First-principles data

With PBEsol+D3(BJ), we obtain for a sheet of Ga4SeS3 [Cm] (1 layer) a theoretical smallest direct gap of 2.491 eV.
Calculations on the (100) surface of B11 TiAg [P4/nmm] (7.2 Å film) with EAM (force field) yield a surface energy of 1.30 J/m².
With vdW-DF-C09, we obtain for a neutral H interstitial in InGaAl4N6 [Cm] (36-atom cell) a theoretical widest gap near the Fermi level of 2.271 eV and a theoretical gap between filled and empty levels of 0.000 eV.
Calculations on a (10-10)-oriented film of ordered Ta0.5Nb0.5C (about 8 Å thick, with Si for the outermost C) with GGA-PBE yield a theoretical band gap of 0.00 eV.
Calculations on a neutral O vacancy (site 8 of 8) in MgZnO2 [P3m1] (48-atom cell) with GGA-PBE yield a mean outward shift of the defect site's first shell of neighbours of -0.217 Å and a largest shift of a host atom of 0.296 Å.
With GGA-PBE, we obtain for CaHF (110) [F-43m, no. 216] (11.5 Å film) an ionization energy of 4.86 eV.
Calculations on SnSi2GeO8 [Pm] with rigid-ion Morse (force field) yield a volume of 9.5 Å³ per atom.
Calculations on a (001)-oriented film of Co3Pd2 (about 8 Å thick ({210} on the underlying cubic axes), with Cu for the outermost Pd) with WC yield a magnetic moment of 1.12 μB per atom.
Calculations on Ag2SnTe3 (100) [Imm2, no. 44] (4.6 Å film) with GGA-PBEsol yield an electron affinity of 4.19 eV.
Calculations on SrNi2Ge2 (100) [I4/mmm, no. 139] (8.4 Å film) with GGA-PBEsol yield a density of states within about 0.2 eV of the Fermi level of 0.590 states/eV per atom.
Calculations on ordered MgS0.8Te0.2 (100) [I-4m2, no. 119] (8.3 Å film) with LDA yield an electron affinity of 3.36 eV.
Calculations on the (10-10) surface of TaW2N3 [P-62m] (8.6 Å film) with GGA-PBEsol yield a theoretical band gap of 0.00 eV.
Calculations on hexagonal GaTe with PBE+D3(BJ) yield a volume of 29.9 Å³ per atom. Experiment gives GaTe (C2/m) a volume of 29.94 Å³/atom (diffraction).
Calculations on SnGe2SeTe2 (11-20) [P3m1, no. 156] (6.3 Å film) with GGA-PBEsol yield a mean distance to the nearest neighbour of 2.652 Å, a distance between the film's outermost nuclei of 4.164 Å and a shortest distance between two atoms of 2.562 Å.
Calculations on Ag_Bi in Cu3Sn2Bi [P-3m1, no. 164] (1 in 6) with GGA-PBE yield a lattice constant a of 4.242 Å, a lattice constant c of 15.40 Å, a mean distance from the doped site to its 6 nearest neighbours of 2.728 Å and a change in volume per atom of -1.471 %.
Calculations on an atomically thin sheet of ordered W0.5Mo0.5S2 [Cm, no. 8] (1 layer) with PET-OMat-S+D3(BJ) (machine-learned potential) yield a formation energy of -0.89 eV per atom.
Calculations on N_C (5-fold site) in HfC [P6_3mc, no. 186] (1 in 16) with GGA-PBEsol yield a lattice constant a of 3.775 Å, a lattice constant c of 9.338 Å, a mean distance from the doped site to its 5 nearest neighbours of 2.242 Å and a change in volume per atom of 1.385 %.
Calculations on TaW2Mo3 [Cmm2, no. 35] with EAM (force field) yield a shear modulus (Hill average) of 122.0 GPa and a Young's modulus (Hill average) of 317.6 GPa.
Calculations on the (010) surface of γ-TeO2 [P212121] (5.1 Å film) with HSE06@PBE yield an ionization energy of 6.90 eV.
Calculations on ordered W0.6Mo0.4 (001) [C2/m, no. 12] (5.0 Å film) with rev-vdW-DF2 (remark: doubtful: it includes the strain energy of another functional's geometry) yield a surface energy of 3.70 J/m².
Calculations on neutral V_Si in GeSiN2O [Cm, no. 8] (30-atom cell, from the pure elements) with LDA (remark: doubtful: it includes the strain energy of another functional's geometry) yield a formation energy of 13.91 eV.
With MACE-MPA-0+D3(BJ) (machine-learned potential), we obtain for Al2InGaO6 [R3, no. 146] an elastic Debye temperature of 664.5 K.
Calculations on ordered Ga0.2Al0.8N [R3m, no. 160] with GGA-PBE (remark: doubtful: it includes the strain energy of another functional's geometry) yield a formation energy of -1.32 eV per atom.
Calculations on Cd3F2BrCl3 [Fmm2] with PBEsol+D3(BJ) yield a volume of 26.6 Å³ per atom.